| formula | theory | average volume per atom [Å3/atom] | measured |
|---|---|---|---|
| t-ZrO<sub>2</sub> | vdW-DF2 | 12 | volume = 11.16 Å³/atom (diffraction) |